Calculated properties

At the DFT (LDA) level, the (010) surface of monoclinic HfO2 (P21/c) (10.4 Å film) shows an electron affinity (EA) of 2.14 eV. In the lab, HfO2 (phase not stated) shows an electron affinity of 2.7 eV.
At the AM05 level, Zn_{Mg} in a sheet of magnesium iodide MgI2 (1 in every 12 substituted) shows an electron affinity (EA) of 3.40 eV.
According to hybrid DFT (HSE06), a (0 1 0)-oriented surface of sodium lanthanum lutetium sulfide Na2LaLuS4 (C2/m) (10.1 Å slab) has an electron affinity (EA) of 2.29 eV.
According to DFT-PBE, the (100) surface of Ge2Si (C2/m) (12.0 Å film, hydrogen-capped) has an electron affinity (EA) of 3.47 eV.
At the HSE06@PBE level, a (001) film of strontium palladium oxide Sr2PdO3 (t ≈ 13 Å, outermost Sr atoms replaced with Ba) shows an electron affinity (EA) of 1.49 eV.
According to DFT (r2SCAN), a (11-20)-oriented surface of ordered Cd0.5Hg0.5S0.5Se0.5 (P3m1) (8.5 Å slab) has an electron affinity (EA) of 4.49 eV.
At the DFT-PBEsol level, a (1 0 0)-oriented surface of R-Nb2O5 (19.3 Å slab) shows an electron affinity (EA) of 4.70 eV. In experiments on Nb2O5 (phase not stated), the electron affinity is 4.25 eV (from conduction band minimum versus vacuum).
At the DFT-PBE level, a sheet of bulk Janus 3R-MoSSe (layer count 2) (remark: doubtful) shows an electron affinity (EA) of 3.51 eV.
According to AM05, a (11-20)-oriented surface of manganese zinc selenide MnZn4Se5 (R3m) (8.2 Å slab) has an electron affinity (EA) of 4.20 eV.
At the hybrid DFT (HSE06) level, the (110) surface of zinc-blende ZnS (F-43m) (5.7 Å film) shows an electron affinity (EA) of 3.28 eV. Experiment gives it an electron affinity of 3.8 eV ((110) face, photoemission ionisation energy minus band gap).
According to PBE0@PBE, a (0 1 0)-oriented surface of ordered Hf0.5Zr0.5O2 (Pc) (5.2 Å slab) has an electron affinity (EA) of 2.39 eV.
At the optB86b-vdW level, a sheet of W2MoS4Se2 (Cm) (layer count 2) (remark: doubtful) shows an electron affinity (EA) of 4.04 eV.
At the r2SCAN+rVV10 level, a sheet of WSeTe (P63mc) (2 layers) (remark: doubtful) shows an electron affinity (EA) of 3.22 eV.
At the DFT-PBE level, a sheet of hafnium sulfide HfS2 shows an electron affinity (EA) of 5.09 eV.
According to PBEsol+D3(BJ), a sheet of 4H-SnS2 (P63mc) (4 layers) (remark: doubtful) has an electron affinity (EA) of 5.46 eV. Experimentally, SnS2 (P-3m1) has an electron affinity of 4.2 eV.
According to DFT-PBEsol, the (11-20) surface of CdHgZn3S5 (R3m) (3.9 Å film) has an electron affinity (EA) of 3.72 eV.